CaTi₂O₄ (space group Cmcm)
functional: r2SCAN meta-GGA
atomic volume: 10.7 Å^3/atom
observed: volume 10.87 Å³/atom (diffraction)

Lu₂ZnGa₂O₇ (space group P6₃mc)
functional: r2SCAN meta-GGA
calculated density: 7.73 g/cm3
energy relative to competing phases: 42 meV per atom
cohesive energy per atom: 5.71 eV atom⁻¹

Hf₃Si₄Se₂ (space group I4/mmm)
functional: r²SCAN+rVV10
modulus of rigidity: 76 GPa
Young modulus: 183 GPa

Ni2Ga2Al (space group P-3m1)
functional: r2SCAN meta-GGA
modulus of rigidity: 83 GPa
Young modulus: 209 GPa

RbB₄CN₃ (space group Cmcm), start: r²SCAN
functional: GW (G0W0@r²SCAN)
computed bandgap: 2.88 eV

Al₂(CO₃)₃ (space group P6₃/m)
functional: DD-RSH-CAM
computed DD-RSH-CAM minimum direct gap minus fundamental gap: 0.00 eV

Bi₅GaSi₆O₂₁ (space group P1)
functional: B3LYP
computed minimum direct band gap: 5.14 eV
calculated density: 5.81 g/cm3
energy relative to competing phases: 68 meV per atom

Ta₄AsSe (space group P4mm)
functional: r²SCAN+rVV10
calculated density: 13.34 g/cm3
cohesive energy per atom: 7.01 eV atom⁻¹
N(EF): 0.34 per eV per atom